Computed values

Crystal, Space group, System, experiment, Functional, Remark, Result
MgV2Rh3, P4/mmm, "(101) surface, 10.9 Å film", -, HSE12, -, work function 4.07 eV
Ga2AlAs3, R3, "neutral Al vacancy (VAl) (site 1 of 2), pure-element reservoirs, 48-atom supercell", -, SevenNet-l3i5+D3(BJ) (machine-learned potential), -, ΔEf 2.41 eV
Cr16CoNi, C2/m, -, -, PET-OMat-S (machine-learned potential), -, isotropic aggregate VS 3.136 km s⁻¹; elastic Debye temperature θD 464.3 K
Zr5Ru4Cu, P4/mmm, -, -, PBEsol, -, compression modulus 179 GPa
fluorite-type cobalt disilicide, -, "Ga-on-Co substitution (GaCo), 1 in every 8 substituted", -, r2SCAN+rVV10, -, ΔE_sub 2.26 eV
Ni5GeSi, P4/mmm, "Zn-on-Ge substitution (ZnGe), 1 in every 4 substituted", -, MACE-MPA-0 (machine-learned potential), -, ΔE_sub 0.60 eV
NaN3, R-3m, "(10-10) surface, 6.3 Å film", -, HSE06, -, calculated bandgap energy 3.65 eV
HfN (hafnium mononitride), P63/mmc, "(10-10) slab, 5.4 Å thick", -, SevenNet-0 (machine-learned potential), -, γ_surf 1.85 J/m²
Fe5B2Ge, I4/mcm, -, -, MACE-MPA-0 (machine-learned potential), -, Voigt–Reuss–Hill shear modulus 100.6 GPa; VRH Young's modulus 257.0 GPa; stiffness matrix element C11 327.5 GPa; stiffness matrix element C12 155.8 GPa; stiffness matrix element C13 134.0 GPa; stiffness matrix element C33 252.2 GPa
InO (indium monoxide), I4/mmm, "Pb-on-In substitution (PbIn), Pb doping level: 5.56%", -, BEEF-vdW, doubtful, total spin magnetic moment of the cell 0.259 μB; largest single-site spin moment (m_max) 0.048 μB
ScCuIn, P-62m, "(10-10) slab, 12.7 Å thick", -, HISS, -, density of electronic states g(E) within roughly 0.2 eV on either side of the Fermi level 0.385 states/eV per atom
LiCrSe2, -, "(11-20) slab, slab thickness ca. 7 Å, Miller indices {110} in the underlying cubic lattice, Cu substitution at the outermost Li positions", -, r²SCAN, -, largest single-site spin moment (m_max) 3.154 μB
Pd5Ni7, -, "(100) film, about 12 Å thick ({10-12} on the underlying hexagonal axes), with Ge for the outermost Pd", -, PBEsol, -, mean NN distance 2.465 angstrom; distance between the outermost atomic planes 10.14 angstrom; distance from a substituted site to the nearest host atom in the film 2.382 angstrom
BaYB12, Fm-3m, "neutral interstitial Y (Y_i), pure-element reservoirs, 56-atom supercell", -, r2SCAN+D3(BJ), -, ΔEf 4.37 eV
US2O9, P-1, -, -, HSE06, -, calculated largest gap near EF 4.729 eV; calculated HOMO-LUMO gap 4.729 eV
ordered Cd0.75Hg0.25Te, P3m1, "(11-20) slab, 11.5 Å thick", "Cd0.75Hg0.25Te (alloy, F-43m): optical gap 1.03 eV (film, electrodeposited, annealed at 300 C, optical absorption)", HISS, -, calculated smallest direct gap 2.132 eV
Ti2CrCo, Fm-3m, -, -, r²SCAN, doubtful, density of electronic states g(E) within roughly 0.4 eV on either side of the Fermi level 0.977 states/eV per atom; spin polarization near EF -34.76 %; largest single-site spin moment (m_max) 2.258 μB
CaFeOSe, Pnma, "neutral Fe vacancy (VFe), pure-element reservoirs, 32-atom supercell", -, HSE06, doubtful: it includes the strain energy of another functional's geometry, ΔEf 2.72 eV
La4PtNi3, Pmm2, -, -, optB88-vdW, -, density of electronic states g(E) within roughly 0.4 eV on either side of the Fermi level 0.836 states/eV per atom
SrZnIn2Sn, I4mm, "(100) slab, 4.7 Å thick", -, r²SCAN, -, γ_surf 0.60 J/m²
MgPdAuZn, F-43m, "(110) slab, 8.8 Å thick", -, rMS-RPBEl, -, work function 4.22 eV
VO2 (vanadium dioxide), I4/m, -, VO2 (P21/c): volume 9.84 Å³/atom (diffraction), r²SCAN, -, atomic volume 11.9 Å3/atom
Ga2B5P6Sb, R3m, "neutral B vacancy (VB) (site 5 of 5), pure-element reservoirs, 42-atom supercell", -, LDA, doubtful: it includes the strain energy of another functional's geometry, ΔEf 1.10 eV
SrNi2ZnF8, Cmmm, "(010) surface, 10.5 Å film", -, r²SCAN, -, ionization potential 6.31 eV
Ti3WAl2C2, P3m1, -, -, r²SCAN, -, density of electronic states g(E) within roughly 0.4 eV on either side of the Fermi level 0.373 states/eV per atom
TaSi2 (tantalum disilicide), P3212, "Be-on-Si substitution (BeSi), 1 in every 18 substituted", -, r²SCAN, -, density of electronic states g(E) within roughly 0.4 eV on either side of the Fermi level 0.261 states/eV per atom
ordered Mg0.4Cd0.6S, I-4m2, -, -, HSE12s, -, calculated smallest direct gap 2.964 eV
Y3ZnN, Cmcm, "(100) surface, 7.0 Å film", -, BEEF-vdW, doubtful: it includes the strain energy of another functional's geometry, γ_surf 1.16 J/m²
Pd5SnGe, P4/mmm, "neutral Pd-on-Sn antisite, 28-atom cell, from the pure elements", -, optB88-vdW, doubtful: it includes the strain energy of another functional's geometry, ΔEf 1.10 eV
Co2PtNi2, I4/mmm, -, -, EAM (force field), -, atomic volume 11.6 Å3/atom
VCuAl, P4/nmm, "Zr substituting for V, 1 in 8", -, PBEsol, -, density of electronic states g(E) within roughly 0.4 eV on either side of the Fermi level 0.603 states/eV per atom
Ag2In3, C2/m, "(100) slab, 4.5 Å thick", -, HSE06, -, work function 4.13 eV